Compound  Space group  System  Functional  Remark  Result  measured
MgCd2ZnO4  Pm  +1.8% shear strain between [100] and [010]  HSE06@PBE  -  computed smallest direct gap 2.034 eV  -
GeSb2SeTe3  R3m  -  HSEsol  -  computed smallest direct gap 0.299 eV  -
In3Ga3WO12  R3  -2% biaxial strain in the (0001) plane  HSE06@PBE  -  computed smallest direct gap 3.773 eV  -
Sn2SiGeO8  Immm  +2% biaxial strain in the (001) plane  PBE0@PBE  -  computed smallest direct gap 3.044 eV  -
rock-salt SnTe  Fm-3m  -  r²SCAN  doubtful: the gap is so narrow that the bands may be crossed or inverted  computed smallest direct gap 0.123 eV  band gap = 0.18 eV (rock salt)
tetragonal ordered Hf0.5Zr0.5O2  P-4m2  external pressure of 20 GPa  GW (G0W0@PBE)  -  computed smallest direct gap 6.010 eV  -
rhombohedral ordered LiTa0.5Nb0.5O3  R-3  -1% equibiaxial strain in (10-10)  HSE06@PBE  -  computed smallest direct gap 4.843 eV  -
tetragonal ordered In0.5Ga0.25Al0.25N  I-4  +4.5% shear, axes [100] and [001]  HSE06@PBE  -  computed smallest direct gap 1.907 eV  -
GaAlO3  R-3  at 8 GPa  PBE0@PBE  -  computed smallest direct gap 6.694 eV  GaAlO3 (alloy, R-3c): band gap = 6.45 eV (film, XPS energy-loss onset)
trigonal ordered PbHgS1.5Se0.5  P3m1  external pressure of 4.5 GPa  HSE06@PBE  doubtful: the step to a band edge, which was taken from another method's bands, may not hold here  computed smallest direct gap 1.178 eV  -
SnSiO4  R-3m  at 2 GPa  HSE06@PBE  -  computed smallest direct gap 4.904 eV  -
rhombohedral double perovskite Ba2BiTaO6  -  under biaxial strain of +2% in the (0001) plane, other dimensions fixed  DFT-LDA  -  computed smallest direct gap 2.500 eV  Ba2BiTaO6 (R-3): band gap = 3.2 eV (film, 40 nm, optical absorption)
monoclinic gallium aluminum phosphide (Ga5AlP6)  Cm  +1.5% shear, axes [001] and [010]  GLLB-SC  -  computed smallest direct gap 2.612 eV  -
rhombohedral As2SeTe2  R-3m  -  PBE+D4  -  computed smallest direct gap 0.283 eV  -
trigonal ordered HfS0.5Se1.5  P3m1  +2% equibiaxial strain in (0001)  GW (G0W0@LDA)  -  computed smallest direct gap 1.946 eV  unstrained HfS0.5Se1.5 (alloy, P-3m1): band gap = 1.35 eV (300 K, optical absorption edge)
WSeTe  -  sheet, +1% uniaxial strain along a shortest lattice vector  HSE06@PBE  -  computed smallest direct gap 1.834 eV  -
Ta2O5  Pmmn  -  GGA-PBEsol  -  computed smallest direct gap 2.725 eV  Ta2O5 (Amm2): band gap = 4.0 eV (powder, diffuse reflectance)
ordered W0.5Mo0.5S2  -  freestanding sheet  HSE03  -  computed smallest direct gap 2.215 eV  -
trigonal Al2GaP2As  P3m1  -  GW (G0W0@PBE)  -  computed smallest direct gap 2.445 eV  -
tetragonal ordered Ba0.5Sr0.5TiO3  P4/mmm  uniaxially strained by +3% along [001]  GGA-PBE  -  computed smallest direct gap 2.038 eV  Ba0.5Sr0.5TiO3 (alloy, Pm-3m): smallest direct gap = 3.96 eV (film, optical transmittance)
anatase TiO2  I41/amd  -0.75% equibiaxial strain in (001)  DFT-LDA  -  computed smallest direct gap 2.379 eV  unstrained TiO2 (anatase, I41/amd): smallest direct gap = 3.5 eV
KLuS2  R-3m  -  HSE06@PBE  -  computed smallest direct gap 4.318 eV  -
rhombohedral aluminum bismuth iron oxide (AlBiFe2O6)  R3  -  HSE  -  computed smallest direct gap 2.727 eV; largest spin moment on one atom 4.120 μB  -
monoclinic Ge5Si9  Cm  +1.2% shear, axes [001] and [010]  HSE06@PBE  -  computed smallest direct gap 1.536 eV  -
hexagonal ordered Cd0.5Zn0.5S  P-6m2  -  HSE06@PBE  -  computed smallest direct gap 2.054 eV  -
Sc5AlN6  P3m1  on the lattice of Ga5AlN6  HSE06+D3(BJ)-ATM  -  computed smallest direct gap 4.112 eV  -
orthorhombic lead zirconium oxide (PbZrO3)  Amm2  -  r²SCAN  -  computed smallest direct gap 3.353 eV  -
wurtzite MgO  P63mc  using the ZnO cell parameters  TPSS  -  computed smallest direct gap 3.829 eV  unstrained MgO (cubic, Fm-3m): band gap = 7.5 eV
Ba3In2O6  I4/mmm  -2.4% biaxial strain in the (100) plane  PBEsol0  -  computed smallest direct gap 3.398 eV  -
Y2Se2HI  Pmm2  -  DFT-LDA  doubtful: the gap is so narrow that the bands may be crossed or inverted  computed smallest direct gap 0.287 eV  -
ordered PtZr0.5Ti0.5S4  -  freestanding sheet, using the Hf2ZrTiS8 cell parameters  GGA-PBEsol  -  computed smallest direct gap 0.791 eV  -
KScTi2O6  I-42m  -  HSE  -  computed smallest direct gap 3.499 eV  -